tetragonal BaTiO3 in P4mm was studied in hybrid DFT (HSE06), where its volume equals 13 Å³/atom. In experiments on it, the volume is 12.81 Å³/atom (298 K, diffraction).
ordered In0.5Al0.5P in I-42d was studied in MS2, where its volume equals 23 Å³/atom.
Within MS2, Tl4Ta2S11 in P-1 is found to have a volume of 26 Å³/atom. As measured, it has a volume of 25.74 Å³/atom (diffraction).
Within RPBE, Tl-2212 (TBCCO-2212) is found to have a volume of 16 Å³/atom. Experiment gives it a volume of 14.52 Å³/atom (diffraction).